First-principles data

Task: estimate the PET-MAD-S 1.6 (machine-learned potential) result for hcp elemental iron (biaxial ε∥ = +0.5%, (0001) plane) (remark: without LO-TO splitting).
Answer: highest zone-center phonon 302 cm⁻¹

In the lab, unstrained Si (diamond, Fd-3m) shows a highest zone-centre phonon of 520.2 cm⁻¹ (single crystal, 298 K, Raman scattering).
Q: What does GGA-PBEsol give for R8 Si (R-3) (+1% biaxial strain in the (0001) plane, other dimensions held) (remark: without LO-TO splitting)?
A: The highest zone-center phonon is 469 cm⁻¹.

Task: estimate the PET-OMAD-S (machine-learned potential) result for WTiCu2O6 (R3, rhombohedral) (remark: doubtful; without LO-TO splitting).
Answer: highest zone-center phonon 785 cm⁻¹

Q: What does PET-OMAD-S+D3(BJ) (machine-learned potential) give for Al3PAsSb (P3m1, trigonal) (remark: without LO-TO splitting)?
A: The highest zone-center phonon is 431 cm⁻¹.

Q: What does MACE-MPA-0 (machine-learned potential) give for VAgS3 (R3c, rhombohedral) (remark: without LO-TO splitting)?
A: The highest zone-center phonon is 328 cm⁻¹.

Q: What does SevenNet-0 (machine-learned potential) give for TiMoC (R3m) (remark: without LO-TO splitting)?
A: The highest zone-center phonon is 562 cm⁻¹.

Q: What does GGA-PBEsol give for GeS (germanium(II) sulfide) (R3m, rhombohedral) (remark: doubtful; without LO-TO splitting)?
A: The highest zone-center phonon is 139 cm⁻¹.

Task: estimate the MACE-MPA-0 (machine-learned potential) result for Cd4PtRh (I4/mmm, tetragonal) (remark: without LO-TO splitting).
Answer: highest zone-center phonon 190 cm⁻¹

In experiments on Si0.5Ge0.5 (diamond-type random alloy, Fd-3m), the highest zone-centre phonon is 490 cm⁻¹ (film, 300 K, Raman scattering).
Q: What does Tersoff (force field) give for ordered Si0.5Ge0.5 (R3m, rhombohedral) (biaxial ε∥ = +1.6%, (0001) plane) (remark: without LO-TO splitting)?
A: The highest zone-center phonon is 472 cm⁻¹.

Task: estimate the PET-MAD-S 1.6 (machine-learned potential) result for HgIn2Se4 (I-4) (+1.5% biaxial strain in the (001) plane, other dimensions held) (remark: without LO-TO splitting).
Answer: highest zone-center phonon 206 cm⁻¹

Q: What does r²SCAN give for AgAlCl4 (silver tetrachloroaluminate) (P-42c, tetragonal) (remark: without LO-TO splitting)?
A: The highest zone-center phonon is 509 cm⁻¹.

Task: estimate the GGA-PBE result for a sheet of Al2SeS (remark: without LO-TO splitting).
Answer: highest zone-center phonon 466 cm⁻¹

Q: What does r²SCAN give for CaCu5-type Cu5Sr (P6/mmm, hexagonal) (remark: without LO-TO splitting)?
A: The highest zone-center phonon is 247 cm⁻¹.

Task: estimate the r²SCAN result for fluorite-type nickel disilicide (under uniaxial strain of -2% in the [001] direction) (remark: without LO-TO splitting).
Answer: highest zone-center phonon 359 cm⁻¹

Q: What does GGA-PBE give for ordered Ga0.5Al0.5Sb (R3m, rhombohedral) (biaxial ε∥ = +1%, (0001) plane) (remark: without LO-TO splitting)?
A: The highest zone-center phonon is 304 cm⁻¹.

As measured, unstrained CsI (Pm-3m) has a highest zone-centre phonon of 63.7 cm⁻¹ (give or take 1.7).
Task: estimate the GGA-PBE result for CsI (caesium iodide) (Fm-3m, cubic) (biaxial ε∥ = -3%, (001) plane) (remark: without LO-TO splitting).
Answer: highest zone-center phonon 69 cm⁻¹

In the lab, unstrained NiS (R3m) shows a highest zone-centre phonon of 370 cm⁻¹ (Raman).
Task: estimate the GGA-PBEsol result for α-NiS (P63/mmc) (+1% uniaxial strain along [1-100]) (remark: without LO-TO splitting).
Answer: highest zone-center phonon 290 cm⁻¹

Q: What does GGA-PBEsol give for a two-dimensional (2D) nanosheet of ordered Ge0.5Sn0.5Te2 (remark: without LO-TO splitting)?
A: The highest zone-center phonon is 179 cm⁻¹.

Task: estimate the PBE+D3(BJ) result for 1T-niobium(IV) selenide (P-3m1, trigonal) (under biaxial strain of -1.5% in the (0001) plane, other dimensions fixed) (remark: without LO-TO splitting).
Answer: highest zone-center phonon 318 cm⁻¹

Q: What does PBE+D3(BJ) give for ordered In0.5Ga0.5Te (P-6m2, hexagonal) (remark: without LO-TO splitting)?
A: The highest zone-center phonon is 271 cm⁻¹.

Q: What does SevenNet-l3i5 (machine-learned potential) give for L12 Pt3Mn (Pm-3m, cubic) (pressurized to 3 GPa) (remark: without LO-TO splitting)?
A: The highest zone-center phonon is 204 cm⁻¹.

Q: What does PBE+D3(BJ) give for 1T-SnSe2 (P-3m1) (at 2 GPa) (remark: without LO-TO splitting)?
A: The highest zone-center phonon is 243 cm⁻¹.

Task: estimate the PET-OMat-S (machine-learned potential) result for ordered CdS0.5Se0.5 (P3m1, trigonal) (at the lattice parameters of Hg2SSe) (remark: without LO-TO splitting).
Answer: highest zone-center phonon 234 cm⁻¹

Task: estimate the PET-OMat-S (machine-learned potential) result for NiCoC2O6 (R-3, rhombohedral) (remark: without LO-TO splitting).
Answer: highest zone-center phonon 1392 cm⁻¹

Experimentally, unstrained CsO2 (I4/mmm) has a highest zone-centre phonon of 1137 cm⁻¹ (300 K, Raman).
Q: What does r²SCAN give for tetragonal caesium superoxide (I4/mmm, tetragonal) (biaxial ε∥ = -3.6%, (001) plane) (remark: without LO-TO splitting)?
A: The highest zone-center phonon is 1190 cm⁻¹.

Task: estimate the MACE-MPA-0 (machine-learned potential) result for In2AlBZrO6 (R3m, rhombohedral) (remark: without LO-TO splitting).
Answer: highest zone-center phonon 1116 cm⁻¹

Task: estimate the r²SCAN result for ordered Ti0.5Zr0.5N (P4/mmm, tetragonal) (remark: without LO-TO splitting).
Answer: highest zone-center phonon 571 cm⁻¹

Q: What does PET-OMat-S (machine-learned potential) give for BiAlFe6N2 (Fm-3m, cubic) (remark: without LO-TO splitting)?
A: The highest zone-center phonon is 566 cm⁻¹.

Q: What does DFT-LDA give for Ti2N2IBr (Pmm2) (remark: without LO-TO splitting)?
A: The highest zone-center phonon is 659 cm⁻¹.

Q: What does rVV10 give for PdSeS (P21/c, monoclinic) (remark: without LO-TO splitting)?
A: The highest zone-center phonon is 400 cm⁻¹.

Q: What does SevenNet-0+D3(BJ) (machine-learned potential) give for Zn2NCl (P3m1, trigonal) (biaxial ε∥ = +1%, (0001) plane) (remark: without LO-TO splitting)?
A: The highest zone-center phonon is 544 cm⁻¹.

Task: estimate the PBE+D3(BJ) result for cubic caesium silver indium bromide (remark: without LO-TO splitting).
Answer: highest zone-center phonon 165 cm⁻¹